{"compound": "ZnSi2Se", "space_group": "R3m", "system": "temperature: 300, grain: 20", "method": "Boltzmann equation in PET-MAD, on a structure that the potential relaxed and DFT didn't", "MLIP-BTE fraction of phonon thermal conductivity arising from intermode tunneling at 300 K [%]": 0.30, "Γ_4ph/Γ_total of heat-carrying modes (300 K, BTE, ML potential) [%]": 12.5, "MLIP-BTE mean free path Λ50 at 50% thermal conductivity accumulation at 300 K [nm]": 79.5, "lattice thermal conductivity κa at 300 K (Boltzmann transport, ML potential) [W/mK]": 27.68, "κ_lat along the b axis at 300 K from the phonon Boltzmann equation with a machine-learned potential [W/mK]": 27.68, "lattice thermal conductivity along the c axis at 300 K (BTE, MLIP) [W/mK]": 19.38}
{"compound": "spinel MnIn₂O₄", "method": "r²SCAN+U", "maximum local magnetic moment [Bohr magnetons]": 4.15, "net magnetization [T]": 0.00, "energy by which FM order is favored over the best competing order [meV per magnetic atom]": -11}
{"compound": "Zn₄Si", "space_group": "R-3m", "system": "no spin", "method": "r2SCAN", "E_form [eV atom⁻¹]": 0.14}
{"compound": "YCu3Sc2S6", "space_group": "P31m", "method": "HISS", "HISS-predicted energy gap [eV]": 2.52, "offset of the lowest direct gap above the band gap calculated with HISS [eV]": 0.70}
{"compound": "Th4C3As", "space_group": "R-3m", "method": "r2SCAN", "cell volume per atom [Å3/atom]": 21.3}
{"compound": "ZrW2N4", "space_group": "Pnnm", "method": "r2SCAN", "shear modulus μ [GPa]": 181, "E [GPa]": 444}
{"compound": "AgBiTi₂O₆", "space_group": "Pmc2₁", "method": "optB86b-vdW", "E_form [eV atom⁻¹]": -2.30}
{"compound": "ZnSb₂O₆", "space_group": "P-31m", "method": "r2SCAN", "bulk modulus B0 [GPa]": 143}
{"compound": "Cs₂AlBi₂", "space_group": "Pnma", "system": "temperature: 300", "method": "r²SCAN+rVV10", "average LTC at 300 K excluding isotope scattering, from r2SCAN Boltzmann transport calculations [W/mK]": 0.29, "four-phonon contribution to the total scattering rate of heat-carrying phonons at 300 K (BTE, r2SCAN) [%]": 22.7, "phonon mean-free-path at a normalised accumulated thermal conductivity of 0.5 at 300 K (Peierls–Boltzmann equation, r²SCAN) [nm]": 15.3}
{"compound": "BiOCl", "space_group": "P4/ncc", "system": "(001) surface", "method": "r²SCAN+rVV10", "valence band maximum below the vacuum level [eV]": 7.74}
{"compound": "Mg₂BN₂Cl", "space_group": "P6₃/mmc", "measured": "Mg2BN2Cl (Pbca): volume 14.26 Å³/atom (diffraction)", "method": "HSE06", "cell volume per atom [Å3/atom]": 13.4}
{"compound": "Y2IrAlH12", "space_group": "R3m", "system": "gap: HSE06, wavelength: 193, period: 100, width: 30, height: 150", "method": "r²SCAN with the gap of HSE06, with independent particles", "film refractive index at 193 nm": 2.21, "k (film, λ = 193 nm)": 1.49}
{"compound": "ordered K₀.₇₅Li₀.₂₅Si", "space_group": "Pnma", "method": "HSE06", "calculated minimum direct band gap [eV]": 2.15}
{"compound": "KGeSb", "space_group": "R3m", "system": "temperature: 300, bands: hse06, carriers: electrons, doping: 19", "method": "phonons at Γ and the response to a field (r²SCAN+rVV10)", "relative permittivity εr (static, AMSET input)": 11.6, "effective PO phonon energy ħω_PO [meV]": 17}
{"compound": "LaAu₃In₂", "space_group": "P6₃/mmc", "method": "r2SCAN", "shear modulus μ [GPa]": 23, "E [GPa]": 62}
{"compound": "Y₂WO₆", "space_group": "P2₁2₁2₁", "method": "HSE06", "magnetic moment [Bohr magnetons per atom]": 0.00}